DFT results

Q: What does DFT (PBEsol) give for trigonal Ag₂LaSn₂Sr in P-3m1?
A: The product of resistivity and electron mean free path in the ab plane is 24.84 10⁻¹⁶ Ω m², the out-of-plane (c-axis) ρλ product is 25.12 10⁻¹⁶ Ω m², the VRH Poisson's ratio is 0.252, the vL (polycrystal) is 3.578 km s⁻¹, the polycrystalline transverse sound velocity is 2.060 km s⁻¹ and the elastic Debye temperature θD is 228.5 K.

Task: estimate the RPA@r2SCAN result for CaOF in C2/m.
Answer: formation energy -3.2 eV atom⁻¹

Task: estimate the r2SCAN+D3(BJ)-ATM result for TiHg in P4/nmm.
Answer: V/N 19 Å³ per atom
In the lab, TiHg (P4/mmm) shows a volume of 18.29 Å³/atom (diffraction).

Task: estimate the hybrid DFT (HSE06) result for trigonal AuCoCu in P3m1.
Answer: net magnetization 0.7 μB/atom